Calculated properties

HISS run on YLaPdCu (space group F-43m, No. 216) (remark: without LO-TO splitting) finished: highest zone-center phonon frequency = 138 cm-1
r2SCAN run on Si4C3Ge (space group Pmm2, No. 25), at 3 GPa (remark: without LO-TO splitting) finished: highest zone-center phonon frequency = 816 cm-1
vdW-DF-C09 run on CdZn2STe2 (space group I-4m2), +1.5% uniaxial strain along [001] (remark: without LO-TO splitting) finished: highest zone-center phonon frequency = 272 cm-1
PBEsol run on TiRh4Zn2Mg (space group P4/mmm, No. 123) (remark: without LO-TO splitting) finished: highest zone-center phonon frequency = 328 cm-1
PBEsol run on MoCu4 (space group R-3m, No. 166) (remark: without LO-TO splitting) finished: highest zone-center phonon frequency = 251 cm-1
HSE06 run on CrB-type VB, -2.4% uniaxial strain along [010] (remark: without LO-TO splitting) finished: highest zone-center phonon frequency = 794 cm-1
PBEsol run on Pt2Zn2Ge (space group P-3m1) (remark: without LO-TO splitting) finished: highest zone-center phonon frequency = 218 cm-1
PET-OMat-S (machine-learned potential) run on W2Ga (space group I4/mcm, No. 140) (remark: without LO-TO splitting) finished: highest zone-center phonon frequency = 328 cm-1
PET-OMAD-S (machine-learned potential) run on WP2 (space group Cmc21, No. 36), +1% biaxial strain in the (001) plane (remark: without LO-TO splitting) finished: highest zone-center phonon frequency = 514 cm-1; vs measured: unstrained WP2 (Cmc21): highest zone-centre phonon 550 cm⁻¹ (single crystal, Raman scattering)
PET-OMAD-S (machine-learned potential) run on Li2CaPbBr6 (space group R3, No. 146) (remark: without LO-TO splitting) finished: highest zone-center phonon frequency = 249 cm-1
r2SCAN run on SrMg2Bi2 (space group I4/mmm), -1% biaxial strain in the (001) plane (remark: without LO-TO splitting) finished: highest zone-center phonon frequency = 255 cm-1
r2SCAN run on Pb2GeSi5 (space group P3m1, No. 156) (remark: without LO-TO splitting) finished: highest zone-center phonon frequency = 448 cm-1
HISS run on Be2SnSiAs4 (space group I-4), -1.6% biaxial strain in the (110) plane (remark: without LO-TO splitting) finished: highest zone-center phonon frequency = 591 cm-1
r2SCAN run on Al5As4Sb (space group I-4m2) (remark: without LO-TO splitting) finished: highest zone-center phonon frequency = 384 cm-1
HSE06 run on TiGeTe (space group P4/nmm) (remark: without LO-TO splitting) finished: highest zone-center phonon frequency = 296 cm-1
MACE-MPA-0 (machine-learned potential) run on CuAu2AsS4 (space group I-42m, No. 121), on the lattice of CuAu2AsSe4 (remark: without LO-TO splitting) finished: highest zone-center phonon frequency = 194 cm-1